Simulation summary

HSE06 run on Ga5Al2As5Sb2 (P1) finished: calculated widest gap near the Fermi level = 1.340 eV, calculated gap between filled and empty levels = 1.340 eV
SOGGA run on GaAl6As6Sb (Cm), neutral hydrogen interstitial (H_i), supercell of 42 atoms finished: calculated widest gap near the Fermi level = 1.079 eV, calculated gap between filled and empty levels = 0.000 eV
HISS run on Y3InO6 (R-3), titanium-for-yttrium substitution (Ti_Y), 1 in every 12 substituted (remark: doubtful) finished: calculated widest gap near the Fermi level = 3.808 eV [experiment: Y1.5In0.5O3 (alloy, Ia-3): band gap = 4.7 eV (film, UV-vis transmission)]
RS-DDH run on Hf2PtS5Se (P3m1), As substituting for Se, 1 in 4 finished: calculated widest gap near the Fermi level = 0.238 eV, calculated gap between filled and empty levels = 0.000 eV
r2SCAN+SOC run on AgInHfS4 (Imma), lead-for-indium substitution (Pb_In), 1 in every 4 substituted finished: calculated widest gap near the Fermi level = 0.972 eV, calculated gap between filled and empty levels = 0.000 eV
DSH run on In2PAs (P3m1) finished: calculated widest gap near the Fermi level = 0.873 eV, calculated gap between filled and empty levels = 0.873 eV
HSE06 run on In6AlP7 (R3m) finished: calculated widest gap near the Fermi level = 1.662 eV, calculated gap between filled and empty levels = 1.662 eV
MS2 run on CaAl2S4 (I422), barium-for-calcium substitution (Ba_Ca), 1 in every 4 substituted finished: calculated widest gap near the Fermi level = 4.061 eV, calculated gap between filled and empty levels = 4.061 eV [experiment: undoped CaAl2S4 (Fddd): band gap = 4.63 eV (single crystal, 300 K, optical energy gap)]
HSE06+D3(BJ) run on Bi3TeS2 (P-3m1), P substituting for S (6-fold site), 1 in 12 finished: calculated widest gap near the Fermi level = 0.211 eV, calculated gap between filled and empty levels = 0.000 eV
r2SCAN run on delafossite CuAlO2 (R-3m), rhodium-for-aluminum substitution (Rh_Al), 1 in every 7 substituted finished: calculated widest gap near the Fermi level = 2.173 eV, calculated gap between filled and empty levels = 2.173 eV
HISS run on Ge3Zr2TiO9 (P3), gallium-for-germanium substitution (Ga_Ge) (site 2 of 3), 1 in every 9 substituted finished: calculated widest gap near the Fermi level = 2.578 eV, calculated gap between filled and empty levels = 2.578 eV, net spin moment of the cell = 1 μB, largest spin moment on one atom = 0.228 μB
HSE06 run on β-FeSi2 finished: calculated widest gap near the Fermi level = 1.591 eV, calculated gap between filled and empty levels = 1.591 eV [experiment: band gap = 0.88 eV (thermal gap extrapolated to 0 K, intrinsic range, resistivity vs temperature)]